First-principles data

We ran r2SCANh on NaAlS2 (Pna21, No. 33) and found that its theoretical smallest direct band-gap energy Eg,dir is 5.09 eV, its theoretical density is 2.08 g/cm³ and its energy above the convex hull of competing phases is 7 meV per atom.

Experimentally, Ti6O (P-31c) has a volume of 15.49 Å³/atom (diffraction). When Ti6O (P-31c, No. 163) is calculated with PBE, the volume is 15 Å³/atom.

When Na15U2P3 (P-3m1, No. 164) is calculated with r²SCAN, the volume is 36 Å³/atom.

We ran r²SCAN on MnPtBe (P-62m) and found that its formation energy is -0.6 eV per atom.

When PbLuCuS3 (Cmcm, No. 63) is calculated with rev-vdW-DF2, the formation energy is -1.2 eV per atom.

We ran PBEsol+DMFT at 600 K, paramagnetic on PbFe2O4 (Ama2, No. 40) (double counting: following, kelvin: 600) and found that its Eg (DMFT, paramagnetic) is 3.6 eV, its maximum single-axis long-lived local moment of the paramagnetic phase from DMFT is 4.7 Bohr magnetons and its highest DMFT-calculated instantaneous local moment along the quantization axis is 4.69 Bohr magnetons.

Experiment gives BiIrSe (pyrite type, P213) a density of 12.82 g/cm³ (298 K, ordered, X-ray density). When BiIrSe (Pmn21) is calculated with r²SCAN, the theoretical density is 11.98 g/cm³, the energy above the convex hull of competing phases is 29 meV per atom, the atomisation energy per atom is 4.27 eV per atom and the DOS at EF is 0.066 per eV per atom.

We ran HSE06 on BeAlAsTe (Pmn21, No. 31) and found that its theoretical smallest direct band-gap energy Eg,dir is 2.42 eV.

When LiZnHB2O5 (P1, No. 1) is calculated with HSE06, the formation energy is -2.1 eV per atom.

We ran r2SCAN+D4 on Sb6Te7Se2 (P-3m1) and found that its net magnetization is 0.0 μB per atom.

When Bi2SeS2 (R3m, No. 160) is calculated with HSE06, the theoretical smallest direct band-gap energy Eg,dir is 1.02 eV.

We ran PBE on NaAuBr2 (R-3m, No. 166) and found that its shear modulus is 2.7 GPa and its elastic modulus is 8 GPa.

In the lab, YMnO3 (hexagonal, P63cm) shows a density of 5.14 g/cm³ (single crystal). We ran r²SCAN on orthorhombic YMnO3 (Pnma) and found that its theoretical density is 5.64 g/cm³, its energy above the convex hull of competing phases is -39 meV per atom and its atomisation energy per atom is 6.20 eV per atom.

When Ag3Sn (Pmmn) is measured, the volume is 18.49 Å³/atom (diffraction). We ran r²SCAN on ε-Ag3Sn (Pmmn) and found that its volume is 19 Å³/atom.

We ran r2SCAN+rVV10 on CsIrO4 (Ima2, No. 46) and found that its degree of spin polarisation of a current flowing in the best direction is 0.0 %, its maximum altermagnetic spin splitting is 0.00 eV, its average altermagnetic spin splitting is 0.000 eV and its E(lowest non-altermagnetic order) − E(lowest altermagnetic order) is -2.4 meV per magnetic atom.

When K2LiLaBi2 (P-4m2, No. 115) is calculated with HSE06, the theoretical smallest direct band-gap energy Eg,dir is 1.42 eV.

We ran HSE06 on Lu2AgF7 (C2/m, No. 12) and found that its net magnetization is 0.0 μB per atom.

We ran r2SCAN+rVV10 on hexagonal CsNiF3 (P63/mmc) and found that its theoretical density is 4.89 g/cm³, its energy above the convex hull of competing phases is 15 meV per atom and its atomisation energy per atom is 4.29 eV per atom.

We ran optB86b-vdW on Tl2AgAuS2 (P-1, No. 2) and found that its formation energy is -0.2 eV per atom.

We ran HSE06 on SrCaNCl (R-3m, No. 166) and found that its theoretical smallest direct band-gap energy Eg,dir is 3.01 eV.

We ran r2SCAN+U, with Eu²⁺ and U = 5 eV on Ca2EuO3 (P-3m1) (U: 5, valence: 2) and found that its highest filled 4f level in r2SCAN+U is 2.2 eV and its lowest empty 4f level in r2SCAN+U is 12.5 eV.

When Mn3Ni2Si (Fd-3m) is calculated with r²SCAN, the theoretical density is 6.77 g/cm³, the energy above the convex hull of competing phases is -46 meV per atom, the atomisation energy per atom is 4.35 eV per atom and the DOS at EF is 0.53 per eV per atom.

Experiment gives (NS2)(AsF6) (C2/m) a density of 2.66 g/cm³ (monoclinic, single crystal, 293 K, X-ray density, X-ray diffraction). When (NS2)(AsF6) (C2/m, No. 12) is calculated with r2SCAN+D4, the theoretical density is 2.86 g/cm³ and the energy above the convex hull of competing phases is 65 meV per atom.

We ran r²SCAN on Gd2Nb3N5 (P63/mmc, No. 194) and found that its formation energy is -1.5 eV per atom.

We ran r2SCAN+rVV10 on Tl4(CO3)ICl (Pmm2, No. 25) and found that its formation energy is -1.1 eV per atom.

We ran PBE on Li2NiO3 (C2/m, No. 12) and found that its volume is 8 Å³/atom.

We ran r²SCAN on CdB2O4 (Pc, No. 7) and found that its volume is 9 Å³/atom.

We ran HSE06, of the electrons alone, at long wavelengths on Li4H(NH2)3 (P1, No. 1) and found that its real part of the refractive index is 1.600 and its Δn is 0.014.

We ran r²SCAN on monoclinic Co3Se4 and found that its net magnetization is 0.0 μB per atom.

We ran a test of r2SCAN+rVV10's magnetic order (no splitting calculated) on CuO (P42/mmc, No. 131) and found that its average altermagnetic spin splitting (HSE06) is 0.000 eV.

We ran r²SCAN on MnFeS2 (I-42d, No. 122) and found that its theoretical density is 3.62 g/cm³ and its atomisation energy per atom is 4.26 eV per atom.

When CaHfNi2Sb2 (R3m, No. 160) is calculated with the learned potential PET-OMATPES, at its own relaxed structure and not DFT's, the equilibrium volume predicted by a machine-learned interatomic potential is 20.29 Å³/atom, the formation energy after relaxation with a machine-learned potential only is -0.758 eV per atom and the MLIP hull distance at the MLIP-optimized geometry is 4 meV per atom.